First-principles data

DFT-PBEsol run on eta-Sn4Au [Ccce] finished: mean atomic volume = 24.9 A^3/atom [measured: Sn4Au (Aea2): volume = 24.84 Å³/atom (diffraction)]
DFT-PBEsol run on trigonal AlB5N6 [P3m1] finished: mean atomic volume = 6.6 A^3/atom
MACE-MPA-0 (machine-learned potential) run on rhombohedral Ca4As2ClI [R-3m], R-3m atomic arrangement with 40% mixed pairs finished: mean atomic volume = 29.8 A^3/atom
optB88-vdW run on orthorhombic CuNiRu [Imm2], +0.8% [010] uniaxial strain finished: mean atomic volume = 12.5 A^3/atom
HSE12s run on Ta3NbSn2Se12 [P1] finished: mean atomic volume = 26.6 A^3/atom
DFT (LDA) run on CaB2F8 [P-3m1] finished: mean atomic volume = 10.5 A^3/atom [measured: CaB2F8 (Pbca): volume = 12.56 Å³/atom (diffraction)]
DFT-r2SCAN run on orthorhombic AgCuSc2Te4 [Ima2] finished: mean atomic volume = 26.1 A^3/atom
rev-vdW-DF2 run on O1-nickel(IV) oxide finished: mean atomic volume = 9.8 A^3/atom
r²SCAN+D3(BJ)-ATM run on hexagonal close-packed argon finished: mean atomic volume = 37.3 A^3/atom
DFT-r2SCAN run on monoclinic ordered Ta0.3Nb0.7 [C2/m], (010) in-plane biaxial strain of -0.5% finished: mean atomic volume = 17.9 A^3/atom
rVV10 run on hexagonal Pb3Pd2 [P63/mmc] finished: mean atomic volume = 25.2 A^3/atom
DFT-HSE06 run on monoclinic PtPdZr10 [C2/m] finished: mean atomic volume = 21.4 A^3/atom
MACE-MPA-0 (machine-learned potential) run on trigonal Mo2VSi3C6 [P3m1] finished: mean atomic volume = 11.2 A^3/atom
DFT-r2SCAN run on Rh2B [Pnnm], at 4 GPa finished: mean atomic volume = 11.8 A^3/atom
DFT-r2SCAN run on tetragonal GeMg4O5 [I4/mmm], at 5 gigapascals finished: mean atomic volume = 9.9 A^3/atom
DFT-PBEsol run on monoclinic Al3In2Sc2N7 [Cm], -2.4% [010] uniaxial strain finished: mean atomic volume = 10.4 A^3/atom
PET-OMAD-S (machine-learned potential) run on rhombohedral ZnAg2IrSc4 [R-3m] finished: mean atomic volume = 18.1 A^3/atom
rVV10 run on W2N3I3 [Pm] finished: mean atomic volume = 24.3 A^3/atom
rev-vdW-DF2 run on trigonal Pt3V2S4Se6 [P3m1], (0001) in-plane biaxial strain of +0.75% finished: mean atomic volume = 19.9 A^3/atom
PET-OMat-S (machine-learned potential) run on rhombohedral AlCr3Mn2S8 [R-3m] finished: mean atomic volume = 18.6 A^3/atom
DFT-PBEsol run on Ni2Cu2Al3 [I4mm] finished: mean atomic volume = 12.0 A^3/atom
MACE-MPA-0+D3(BJ) (machine-learned potential) run on monoclinic Sc3SbSe2Te4 [Pm] finished: mean atomic volume = 27.4 A^3/atom
MACE-MPA-0 (machine-learned potential) run on tetragonal AuRuTi4 [P4/mmm] finished: mean atomic volume = 16.2 A^3/atom
SevenNet-0 (machine-learned potential) run on rhombohedral RuIr3S8 [R-3] finished: mean atomic volume = 15.6 A^3/atom